NaLiTa2O6 (P4/mmm)
functional: DFT-PBEsol
calculated smallest direct gap: 2.276 eV

rhombohedral potassium iodate, initial space group R3m
functional: HSE06@PBE
calculated smallest direct gap: 3.494 eV
expt.: KIO3 (P1): optical gap 4.02 eV (single crystal, 298 K, optical absorption edge)

cubic antiperovskite Ca$_3$SnO
functional: r2SCAN+rVV10
remark: doubtful: the gap is so narrow that the bands may be crossed or inverted
calculated smallest direct gap: 0.103 eV

Zn2SeTe (R3m)
functional: HSE06@PBE
calculated smallest direct gap: 1.258 eV
expt.: ZnSe0.5Te0.5 (alloy, F-43m): band gap 2.3 eV

sulfur (P3$_1$21, #152), +0.75% isotropic strain within the (0001) plane
functional: PBE+D3(BJ)
calculated smallest direct gap: 2.239 eV

YNbO4 (P21)
functional: DFT-PBE
calculated smallest direct gap: 2.928 eV
expt.: YNbO4 (C2/c): optical gap 4.3 eV (luminescence excitation spectrum)

B1 potassium fluoride
functional: DFT-PBE
calculated smallest direct gap: 6.255 eV
expt.: band gap 11.0 eV (NaCl structure, approximate value)

ordered W$_{0.5}$Mo$_{0.5}$SSe (Pm, #6), -4.5% (001) biaxial strain, out-of-plane dimension fixed
functional: HSE06@PBE
calculated smallest direct gap: 1.635 eV
expt.: W0.5Mo0.5SSe (alloy, P63/mmc): optical gap 1.74 eV (nanostructure, UV-Vis absorbance)

lanthanum lutetium oxide (P2$_1$/m, #11)
functional: HSE06@PBE
calculated smallest direct gap: 6.068 eV
expt.: LaLuO3 (Pnma): optical gap 5.6 eV (at an unstated temperature, on a single crystal)

VCoSi (F-43m)
functional: GW (G0W0@PBEsol)
calculated smallest direct gap: 1.712 eV

Pt$_3$GeSe$_4$, 2D form
functional: HSEsol
calculated smallest direct gap: 0.921 eV

GaAl$_2$N$_3$ (P3m1, #156), 33% unlike-species pairs, P3m1 ordering
functional: HSE06@PBE
calculated smallest direct gap: 4.484 eV
expt.: GaAl2N3 (alloy, P63mc): band gap 4.87 eV (film, optical transmittance and reflectance)